First-principles data

compound	symmetry	case	measured	theory	result
carbon dioxide-III	Cmce, orthorhombic	-	-	RPA@r2SCAN	relative energy vs. the P42/mnm polymorph 11.12 meV atom⁻¹
Nb6W	C2/m	-	-	r²SCAN	average W-site bond length (8 nearest neighbors) 2.802 Å
KOsOBr4	C2/m	-0.8% uniaxial strain along [001]	-	r2SCAN+D3(BJ)	electronic density of states near the Fermi level (within about 0.2 eV) 0.852 states/eV per atom; energy difference ΔE with respect to the unstrained lattice 0.221 meV atom⁻¹; uniaxial normal stress (compression negative) -0.263 GPa
intermetallic MgNi₂	Fd3̄m, cubic	-	MgNi2 (P63/mmc): formation enthalpy -55.3 kJ/mol, or -0.191 eV per atom (by calorimetry)	MACE-MPA-0 (machine-learned potential)	formation enthalpy -0.2 eV atom⁻¹
indium monoantimonide (InSb)	R3m, rhombohedral	lattice parameters set to BiSb values	-	PBEsol+D3(BJ)	electronic density of states near the Fermi level (within about 0.2 eV) 0.685 states/eV per atom; average vF 9.359 10⁵ m/s
carbon bisulfide (CS₂)	P3̄m1, trigonal	-	-	LAK	electronic density of states near the Fermi level (within about 0.2 eV) 0.352 states/eV per atom; average vF 7.362 10⁵ m/s
rock-salt cadmium monoxide	-	(001) in-plane biaxial strain of +0.8%	-	r2SCAN+D4	electronic density of states near the Fermi level (within about 0.2 eV) 0.053 states/eV per atom
MgAl₂HfO₆ (magnesium aluminum hafnium oxide)	R3, rhombohedral	-	-	r²SCAN	formation enthalpy -3.4 eV atom⁻¹